Computed values

- Al3B2Sb5 (space group I-4m2, tetragonal), under biaxial strain of -3% in the (001) plane: HSE06 calculated band gap 0.78 eV
- C16H15 (space group P-1, triclinic): r²SCAN+D3(BJ) lattice constant a 8.159 Å, lattice constant b 8.470 Å, lattice constant c 8.948 Å, density 1.285 g/cm³, mean distance to the nearest neighbour 1.159 Å, shortest distance from C to its first shell of neighbours 1.084 Å; vs experimental value: a = 8.157, b = 8.816, c = 9.173 Å (single crystal, 100 K, single-crystal X-ray diffraction, on the paper's own axes)
- PoSn (space group F-43m, cubic): LDA (VWN) density of states within about 0.2 eV of the Fermi level 0.326 states/eV per atom, mean Fermi velocity 4.131 10⁵ m/s
- FeCd2SeTe2 (space group C2/m): MACE-MPA-0 (machine-learned potential) (remark: doubtful: the cells may differ in a second way, such as a distortion that only some of them made, so their differences needn't come from the stated change) volume 25.4 Å³/atom